{"formula": "MoTiN2", "sg": "P-6m2", "case": "-2% (10-10) biaxial strain", "xc": "PET-OMat-S (machine-learned potential)", "volume [Å³ per atom]": 10}
{"formula": "Si2CGe", "sg": "P3m1", "case": "ε_[0001] = -2.4%, uniaxial", "xc": "DFT-r2SCAN", "remark": "without LO-TO splitting", "highest zone-center phonon frequency [cm⁻¹]": 754}
{"formula": "CdS2", "sg": "Pa-3", "case": "with the lattice vectors of ZnS2", "xc": "PET-MAD-S 1.6 (machine-learned potential)", "longitudinal speed of sound in a polycrystal [km/s]": 5.903, "transverse speed of sound in a polycrystal [km/s]": 2.489, "elastic Debye temperature [K]": 322.9}
{"formula": "Ga2AlP3", "sg": "P3m1", "xc": "PET-OMat-S (machine-learned potential)", "shear modulus (Hill average) [GPa]": 48.86, "Young's modulus (Hill average) [GPa]": 121.1, "elastic constant C11 [GPa]": 150.7, "elastic constant C12 [GPa]": 45.55, "elastic constant C13 [GPa]": 35.72, "elastic constant C33 [GPa]": 160.8}
{"formula": "Ti2ZrSr3O9", "sg": "P-3m1", "case": "ε_[0001] = +3%, uniaxial", "xc": "mBJ", "calculated smallest direct gap [eV]": 3.390}
{"formula": "GaInYN3", "sg": "I4mm", "xc": "DFT-PBE", "formation energy [eV per atom]": -0.4}
{"formula": "Ni2Pt3MnFe2", "sg": "Pmmm", "xc": "DFT-PBE", "remark": "not the ground state", "net magnetic moment [μB per atom]": 1.4}
{"formula": "Li2MnF6", "sg": "P-31c", "case": "+1.5% uniaxial strain along [0001]", "xc": "DFT-PBE", "largest spin moment on one atom [μB]": 2.719, "energy relative to the unstrained cell [meV/atom]": 0.151, "uniaxial stress, positive in tension [GPa]": 0.822}
{"formula": "ordered ZnS0.5Se0.5", "sg": "P3m1", "case": "-3.6% (0001) biaxial strain", "xc": "Stillinger-Weber (force field)", "energy relative to the unstrained cell [meV/atom]": 29.01, "mean in-plane stress, positive in tension [GPa]": -6.973}
{"formula": "VTaIn2O8", "sg": "Amm2", "case": "ε_[010] = +2.4%, uniaxial", "xc": "DFT-PBEsol", "longest distance from Ta to its first shell of neighbours [Å]": 1.906, "mean transverse strain [%]": -1.154}
{"formula": "ZnCd3Se3Te", "sg": "P3m1", "xc": "Stillinger-Weber (force field)", "shear modulus (Hill average) [GPa]": 28.83, "Young's modulus (Hill average) [GPa]": 73.41, "elastic constant C11 [GPa]": 92.04, "elastic constant C12 [GPa]": 35.00, "elastic constant C13 [GPa]": 32.62, "elastic constant C33 [GPa]": 101.6}
{"formula": "rock-salt LaAs", "sg": "Fm-3m", "xc": "BLYP", "volume [Å³ per atom]": 31, "experiment": "volume = 29.09 Å³/atom (diffraction)"}